Calculated properties

Calculations on tetragonal WAu2S4 (P-42m) with MACE-MPA-0+D3(BJ) (machine-learned potential) yield a bulk modulus of 33 GPa.
Calculations on the (10-10) face of wurtzite CdSe (P6_3mc) (film 15.2 angstroms in thickness) with PBEsol yield an ionization energy of 5.73 eV. When CdSe (wurtzite, P63mc) is measured, the ionisation energy is 6.62 eV (photothreshold).
Calculations on neutral antisite In on the Ga sublattice in monoclinic ordered In0.75Ga0.25P (Cm) (32-site supercell) with HSE06 (remark: doubtful) yield a computed widest gap near the Fermi level of 1.527 eV. When In0.75Ga0.25P (P63mc) is measured, the band gap is 1.6 eV (nanostructure, 10 K, photoluminescence assigned to band-to-band emission).
Calculations on the (110) face of orthorhombic CuAl2 (Immm) (film 9.0 angstroms in thickness) with PBE yield a surface energy of 0.69 J/m2.
Calculations on monoclinic ordered CdSe0.25S0.5Te0.25 (Pm) with PBE yield a formation energy of -0.55 eV/atom.
With PBEsol, we obtain for the (11-20) surface of HfWN2 (P-6m2) (7.4 Å film) a density of states within about 0.2 eV of the Fermi level of 0.571 states/eV per atom.
With PET-OMat-S+D3(BJ) (machine-learned potential), we obtain for monoclinic SbBr3 (C2/m) a volume of 33.9 Å³/atom. In the lab, SbBr3 (P212121) shows a volume of 34.39 Å³/atom (diffraction).
Calculations on SnZnSe2 (R3m) with PBE+D3(BJ) yield a lattice constant a of 3.983 Å and a lattice constant c of 23.45 Å.